How well do first-principles methods describe double perovskite Cs2NaVCl6?

Band gap. Calculations give 0.19 eV with DFT-PBE. In the lab it is 2.64 eV (optical absorption).

Volume. Calculations give 28.98 Å³/atom with DFT-PBE. Measurements give 27.72 Å³/atom (296 K, diffraction).